Calculated properties

Mg2SSe (space group R-3m) by hybrid DFT (HSE06) → theoretical band gap 2.91 eV
lithium sulfide (Li2S) (space group P42/mnm) by hybrid DFT (HSE06) → theoretical band gap 3.70 eV
BeWN2 (space group Pnnm) by hybrid DFT (HSE06) → theoretical band gap 1.87 eV
silicon disulfide (SiS2) (space group C2/c) by DFT (r2SCAN) → theoretical band gap 2.36 eV
CsLiZn2Al2Te6 (space group C2221) by HSE06+D3 → theoretical band gap 1.77 eV
BiCaClO2 (space group P21/m) by hybrid DFT (HSE06) → theoretical band gap 4.54 eV
Al3InSb4 (space group Pmc21) by DD-r2SCANH with spin-orbit coupling → theoretical band gap 1.27 eV
As2S3Y4 (space group P-3m1) by hybrid DFT (HSE06) → theoretical band gap 1.27 eV
H3Rb3S2Se (space group P21/m) by hybrid DFT (HSE06) → theoretical band gap 4.00 eV
BaTa2O6 (space group Pbam) by DFT (r2SCAN) → theoretical band gap 3.47 eV; vs experiment: BaTa2O6 (orthorhombic): band gap 4.1 eV
NaSr4GdYAl(BO3)6 (space group P1) by hybrid DFT (HSE06) → theoretical band gap 6.72 eV
rocksaline MgN2W by hybrid DFT (HSE06) → theoretical band gap 1.59 eV
Ba2BiO5Rh (space group Ima2) by hybrid DFT (HSE06) → theoretical band gap 0.74 eV
BiSbSe2Te (space group R3m) by HSE06 with spin-orbit coupling → theoretical band gap 0.08 eV; vs experiment: BiSbSe2Te (alloy, R-3m): band gap 0.26 eV (5 K, onset of infrared transmittance)
B6CoGa5O18 (space group P321) by hybrid DFT (HSE06) → theoretical band gap 3.87 eV
CdO2Tl2 (space group R-3m) by DD-r2SCANH with spin-orbit coupling → theoretical band gap 1.39 eV
B3Na2Si (space group R-3m) by hybrid DFT (HSE06) → theoretical band gap 1.57 eV
CuHfSb2 (space group I-42d) by HSE06+D3 → theoretical band gap 0.00 eV
CaRh2Sn (space group Fm-3m) by hybrid DFT (HSE06) → theoretical band gap 0.00 eV
I4O3Y4 (space group Pmm2) by hybrid DFT (HSE06) → theoretical band gap 1.54 eV
LuAP (LuAlO3) (space group Ia-3) by G0W0 with spin-orbit coupling → theoretical band gap 6.91 eV
Ni16Si7Ta3V3 (space group Fmm2) by DFT (r2SCAN) → theoretical band gap 0.00 eV
BaCuO3ScSrTe (space group P4/nmm) by hybrid DFT (HSE06) → theoretical band gap 2.36 eV
LiCa2ZnAsTe2 (space group R3m) by hybrid DFT (HSE06) → theoretical band gap 1.56 eV
Ba2CdPSb (space group Cmc21) by hybrid DFT (HSE06) → theoretical band gap 0.85 eV
InMg2PSe2 (space group Imm2) by hybrid DFT (HSE06) → theoretical band gap 2.65 eV
Mg13O14Ti3 (space group Pm-3m) by DFT (r2SCAN) → theoretical band gap 0.60 eV
CoGa2Ru (space group Fm-3m) by DFT (r2SCAN) → theoretical band gap 0.00 eV
Li6O2Te (space group Fm-3m) by hybrid DFT (HSE06) → theoretical band gap 2.51 eV
AgBiCu15Ga8Al7Te32 (space group P-4) by HSEsol → theoretical band gap 1.39 eV
Ca5As3 (space group P63/mcm) by hybrid DFT (HSE06) → theoretical band gap 0.00 eV
indium phosphide (InP) (space group P42/mnm) by hybrid DFT (HSE06) → theoretical band gap 1.56 eV; vs experiment: InP (phase not stated): band gap 1.35 eV (p-type layer)